First-principles data

At the r2SCAN+rVV10 level, CsRbNiO2 (Cmcm) shows a V/N of 23.8 Å³/atom.

At the PET-OMAD-S (machine-learned potential) level, trigonal copper indium selenide CuInSe<sub>2</sub> (P3m1) shows a V/N of 24.0 Å³/atom. Experiment gives CuInSe2 (I-42d) a volume of 24.26 Å³/atom (diffraction).

According to HSE06, orthorhombic KAu<sub>2</sub>PSe<sub>4</sub> (I222) (6 GPa) has a V/N of 23.6 Å³/atom.

According to HSE06, low-pressure Mg<sub>3</sub>BN<sub>3</sub> (-1% (0001) biaxial strain) has a V/N of 12.2 Å³/atom. When unstrained Mg3BN3 (P63/mmc) is measured, the volume is 12.46 Å³/atom (diffraction).

According to r2SCAN, AgSr2LaSe4 (P2/m) has a V/N of 28.9 Å³/atom.

According to r2SCAN+rVV10, SrPdPt2O6 (Cmmm) has a V/N of 12.2 Å³/atom.

According to PBEsol, rhombohedral manganese silicide Mn<sub>5</sub>Si (R32) has a V/N of 10.5 Å³/atom.

At the HSE06 level, rhombohedral indium silicide InSi<sub>2</sub> (R-3m) shows a V/N of 21.2 Å³/atom.

At the PET-OMAD-S (machine-learned potential) level, rhombohedral ordered In<sub>0.8</sub>Ga<sub>0.2</sub>As<sub>0.6</sub>Sb<sub>0.4</sub> (R3m) (+1% (11-20) biaxial strain) shows a V/N of 30.0 Å³/atom.

According to PET-OMat-S (machine-learned potential), orthorhombic ordered CsNa<sub>0.5</sub>Li<sub>0.5</sub>Te<sub>0.25</sub>Se<sub>0.75</sub> (Fmm2) has a V/N of 34.3 Å³/atom.

According to MS1, cubic intermetallic V<sub>2</sub>MoCr (F-43m) has a V/N of 13.2 Å³/atom.

At the Tersoff (force field) level, cubic beryllium oxide BeO (F-43m) (8 GPa) shows a V/N of 7.2 Å³/atom. Measurements on BeO (P63mc) at ambient pressure find a volume of 6.90 Å³/atom (diffraction).